- tetragonal CdAu$_6$Pd (I4/mmm, #139): r²SCAN cell volume per atom 17.4 Å3/atom
- La3Fe2Sb6 (P21/m): r²SCAN cell volume per atom 27.5 Å3/atom
- tetragonal GaPd$_2$TlSe$_4$ (P4/nmm, #129): HSE06 cell volume per atom 23.7 Å3/atom
- tetragonal BeLiP (P4/nmm, #129): r2SCAN+rVV10 cell volume per atom 12.9 Å3/atom; vs experiment: volume 13.15 Å³/atom (diffraction)
- trigonal CdPb$_3$I$_8$ (P3m1, #156): r2SCAN+rVV10 cell volume per atom 42.1 Å3/atom
- 1T-palladium diselenide (P$\bar{3}$m1, #164): r2SCAN+rVV10 cell volume per atom 19.9 Å3/atom; vs experiment: PdSe2 (Pbca): volume 21.20 Å³/atom (diffraction)
- rhombohedral V$_3$Mg$_3$LiO$_7$ (R3, #146): r²SCAN cell volume per atom 9.2 Å3/atom
- monoclinic AuPdIr$_2$RhZr (C2/m, #12): r²SCAN cell volume per atom 15.7 Å3/atom
- orthorhombic BeCN$_2$ (Pbcm, #57): r²SCAN cell volume per atom 9.3 Å3/atom
- triclinic GdBiV$_5$O$_{18}$P (P1, #1): r²SCAN cell volume per atom 14.6 Å3/atom
- tetragonal BiSr$_2$NaTe (P4/nmm, #129): r2SCAN+rVV10 cell volume per atom 34.9 Å3/atom
- Li<sub>3</sub>Pr<sub>4</sub>CuMo<sub>8</sub>O<sub>32</sub> (C2, #5): r2SCANh cell volume per atom 12.8 Å3/atom
- triclinic AuPd$_8$Sr$_7$F$_{48}$ (P$\bar{1}$, #2): r²SCAN cell volume per atom 14.8 Å3/atom
- CaPbGe (Cmcm): r²SCAN cell volume per atom 27.5 Å3/atom
- tetragonal Nb$_2$Ta$_3$Ti$_2$S$_2$ (I4/mmm, #139): r²SCAN cell volume per atom 17.4 Å3/atom
- monoclinic titanium(IV) carbonate (P2$_1$/c, #14): r²SCAN cell volume per atom 11.3 Å3/atom
- Bi3Sb2I2F13 (Cc): r2SCAN+D4 cell volume per atom 17.2 Å3/atom
- monoclinic indium(III) selenide (Cm, #8): r2SCAN+rVV10 cell volume per atom 27.4 Å3/atom; vs experiment: In2Se3 (R-3m): volume 27.85 Å³/atom (diffraction)
- NaScTe2 (R-3m): r²SCAN cell volume per atom 28.9 Å3/atom
- monoclinic DySrCsSe$_3$ (P2$_1$/c, #14): r²SCAN cell volume per atom 32.4 Å3/atom
- δ-Ni2Al3 (P-3m1): r²SCAN cell volume per atom 13.5 Å3/atom
- triclinic NaMn$_{11}$Ge$_{11}$O$_{36}$C (P1, #1): HSE06 cell volume per atom 11.8 Å3/atom
- Sr5Mg8Hg4PbAs12 (C2/m): r2SCAN+rVV10 cell volume per atom 24.9 Å3/atom
- tetragonal Nb$_3$HfSe$_2$ (P4mm, #99): r2SCAN+rVV10 cell volume per atom 19.6 Å3/atom